First-principles data

[HSE06] tetragonal SrO (strontium monoxide) (P4₂/mnm, No. 136): calculated E_gap = 3.64 eV [measured: SrO (Fm-3m): band gap 5.8 eV]
[HISS] MgScPt (Pnma), (001) surface, 12.4 Å film: calculated E_gap = 0.00 eV
[r2SCAN] GeSiS3 (P21/c), sheet, 2 layers: calculated E_gap = 2.56 eV
[r2SCAN] RhNiAl2, (110) film, about 12 Å thick, with Ti for the outermost Al: calculated E_gap = 0.00 eV
[r2SCAN+SOC] tetragonal IrRu₂Si₃ (P4/mmm, No. 123), (101) surface plane, 5.6 Å film: calculated E_gap = 0.00 eV
[HSE06] orthorhombic AgCNS: calculated E_gap = 3.60 eV [measured: AgCNS (C2/c): band gap 3.4 eV (powder, nanostructure, diffuse reflectance)]
[HSE06] NiSn4 (P4/nbm), (100) surface, 6.3 Å film: calculated E_gap = 0.00 eV
[TASK] chalcopyrite CuBSe2 (I-42d), (110) surface, 5.6 Å film: calculated E_gap = 1.42 eV
[N12-SX] HgZnSe2 (I-42d), (110) surface, 8.3 Å film: calculated E_gap = 1.94 eV
[r2SCAN] Y4CoCuS2 (Pm): calculated E_gap = 0.00 eV
[r2SCAN] MoNb, (110)-oriented film, about 9 Å thick, with Ti for the outermost Nb: calculated E_gap = 0.00 eV
[r2SCAN] hexagonal Sn₃Pd₂ (P6₃/mmc, No. 194): calculated E_gap = 0.00 eV
[HSE12] monoclinic CaV₂O₆ (calcium metavanadate) (C2/c, No. 15), (110) surface plane, 14.0 Å film: calculated E_gap = 5.11 eV
[HISS] rhombohedral Ga₄Mn₃ (R3̄m, No. 166), (101̄1) surface plane, 7.1 Å film: calculated E_gap = 0.00 eV
[HISS] ScRh3 (Pm-3m), (311) surface, 3.5 Å film: calculated E_gap = 0.00 eV
[r2SCAN+SOC] Hf2RuZn (P4/mmm), (110) surface, 13.6 Å film: calculated E_gap = 0.00 eV
[v2-sregTM] monoclinic TaSn₂VTe₈ (P2/m, No. 10): calculated E_gap = 0.00 eV
[PBEsol+DMFT] RhIr₂Fe, (100)-oriented film, about 8 Å thick ({110} on the underlying tetragonal axes): calculated E_gap = 0.00 eV
[LDA] orthorhombic PbCd₃SSeTe₂ (Fmmm, No. 69): calculated E_gap = 0.00 eV
[mBEEF] monoclinic HgBa₂O₂Br₂ (C2/m, No. 12): calculated E_gap = 4.16 eV
[PBEsol+DMFT] Nb2WTiO8 (Cmmm): calculated E_gap = 0.00 eV
[PBEsol] BiIn₂Sr, (100)-oriented film, about 10 Å thick (on the ordered crystal's own axes), with Ga for the outermost In: calculated E_gap = 0.00 eV
[rVV10] orthorhombic ordered SnSe₁.₅Te₀.₅ (Pmn2₁, No. 31) (remark: doubtful: it relaxed to a cell whose proportions differ from the given one's by over 8%): calculated E_gap = 0.00 eV
[HSE06] triclinic Al₂GaLaO₆ (P1̄, No. 2): calculated E_gap = 5.21 eV
[PBEsol] monoclinic VNb₈ (C2/m, No. 12): calculated E_gap = 0.00 eV
[MS0] trigonal Al₄CuNi (P3̄m1, No. 164): calculated E_gap = 0.00 eV
[HSE06] TiMo5PtAl (Pmm2): calculated E_gap = 0.00 eV
[HSEsol] tetragonal NbZrHf₂N₄ (I4̄m2, No. 119), (100) surface plane, 4.5 Å film: calculated E_gap = 0.00 eV
[HSE06] Pb2TiSnO6 (I4mm): calculated E_gap = 3.58 eV
[HSE03] monoclinic La₆GeTe₅ (C2/m, No. 12), (010) surface plane, 20.2 Å film: calculated E_gap = 0.00 eV
[r2SCAN+D3(BJ)] Ag2CuAl2 (Fmmm): calculated E_gap = 0.00 eV
[vdW-DF-C09] La5In3 (I4/mcm), (100) surface, 12.7 Å film: calculated E_gap = 0.00 eV